Compound  Space group  Case  Theory  Remark  Result  expt.
InN  -  -  PBE  -  volume 16 A^3/atom  volume = 15.39 Å³/atom (diffraction)
Tl2Ba2CuO6  I4/mmm  +4.5% uniaxial strain along [110]  PET-MAD-S 1.6 (machine-learned potential)  -  volume 16 A^3/atom  unstrained Tl2Ba2CuO6 (Cmce): volume = 15.87 Å³/atom (diffraction)
cubic KBiTi<sub>2</sub>O<sub>6</sub>  Fm-3m, #225  at 2 GPa  r2SCAN  doubtful  orientationally averaged effective hole mass (harmonic average) 1.404 m_e  -
trigonal ordered WReS<sub>2.5</sub>Se<sub>1.5</sub>  P3m1, #156  -  PW91  -  electronic density of states near the Fermi level (within about 0.4 eV) 0.373 states/eV per atom  -
cubic SrPt<sub>2</sub>  Fd-3m, #227  -  PET-MAD-S 1.6 (machine-learned potential)  -  Voigt–Reuss–Hill shear modulus 63.92 GPa; polycrystalline Young's modulus (Hill) 162.9 GPa; C<sub>11</sub> 191.3 GPa; C<sub>12</sub> 84.61 GPa; C<sub>44</sub> 72.13 GPa; ν<sub>H</sub> 0.274  -
2H-SiC  -  -  PBEsol  -  volume 10 A^3/atom  volume = 10.34 Å³/atom (diffraction)
tetragonal ordered SrZr<sub>0.5</sub>Hf<sub>0.5</sub>O<sub>3</sub>  P4/mmm, #123  -  PBEsol  -  formation energy from the elements -3.4 eV per atom  -
orthorhombic NiPdSn<sub>8</sub>  C222, #21  -  r2SCAN  doubtful: the k-mesh, or the interpolation on it, may be too coarse  electronic density of states near the Fermi level (within about 0.2 eV) 0.333 states/eV per atom  -
monoclinic Al<sub>3</sub>PAs<sub>2</sub>  Cm, #8  -  PBE+D3  doubtful: it includes the strain energy of another functional's geometry  ΔE vs. Imm2 order 2.068 meV/atom  -
Y3Sc2AlN6  P2/m  -  r2SCAN  -  formation energy from the elements -1.8 eV per atom  -
Cs2Pb2Cl3I3  P-4m2  -  MACE-MPA-0 (machine-learned potential)  -  volume 46 A^3/atom  -
cubic ordered Mg<sub>0.5</sub>Zn<sub>0.5</sub>In<sub>2</sub>O<sub>4</sub>  F-43m, #216  -  PBE  -  Voigt–Reuss–Hill shear modulus 58.24 GPa; polycrystalline Young's modulus (Hill) 152.4 GPa; C<sub>11</sub> 192.0 GPa; C<sub>12</sub> 103.0 GPa; C<sub>44</sub> 69.73 GPa  -
rhombohedral ordered Hf<sub>0.4</sub>Zr<sub>0.6</sub>O<sub>2</sub>  R-3m, #166  (0001) in-plane biaxial strain of +3%  SevenNet-l3i5 (machine-learned potential)  -  volume 11 A^3/atom  -
orthorhombic HfZr<sub>2</sub>CN<sub>2</sub>  Imm2, #44  sheared by +3.6% between the [001] and [100] axes  PBE  -  electronic density of states near the Fermi level (within about 0.2 eV) 0.281 states/eV per atom; strain energy per atom 9.968 meV/atom; shear component of the stress tensor 7.276 GPa  -
Mg2CdWO6  Imm2  -  PBEsol  -  calculated energy band gap 1.8 eV  -
HfNCl  R-3m  +0.8% biaxial strain in the (0001) plane  PBEsol0  -  calculated direct gap E<sub>g</sub>,dir 4.306 eV  unstrained HfNCl (R-3m): smallest direct gap = 4.0 eV (powder, optical spectroscopy)
orthorhombic BiP<sub>3</sub>Se<sub>2</sub>Te<sub>4</sub>  Imm2, #44  at 2 GPa  PBEsol  -  electronic density of states near the Fermi level (within about 0.2 eV) 0.521 states/eV per atom  -
ScLuAl2S6  P21/c  -  rVV10  doubtful: it includes the strain energy of another functional's geometry  formation energy from the elements -1.5 eV per atom  -
trigonal S<sub>2</sub>MoO<sub>9</sub>  P-3m1, #164  -  MACE-MPA-0 (machine-learned potential)  -  bulk modulus K 149 GPa  -
orthorhombic Ge<sub>3</sub>HfF<sub>10</sub>  Pmmm, #47  -  AM05  -  formation energy from the elements -2.6 eV per atom  -
rhombohedral ordered LiTa<sub>0.5</sub>Nb<sub>0.5</sub>O<sub>3</sub>  R-3, #148  uniaxial [1-100] strain of +0.75%  PBE  doubtful  average electron effective mass 0.62 m_e  -
tetragonal ordered ZnTe<sub>0.5</sub>S<sub>0.5</sub>  P-4m2, #115  -  BLYP  without LO-TO splitting  maximum zone-center phonon frequency (no LO-TO splitting) 234 cm⁻¹  -
rhombohedral ordered Sc<sub>0.5</sub>Al<sub>0.5</sub>N  R-3m, #166  -  PBE  -  ε<sub>s</sub> 37  -
cubic Cs<sub>2</sub>ScTlCl<sub>6</sub>  Fm-3m, #225  (001) in-plane biaxial strain of +1.6%  LDA  -  average electron effective mass 1.28 m_e  -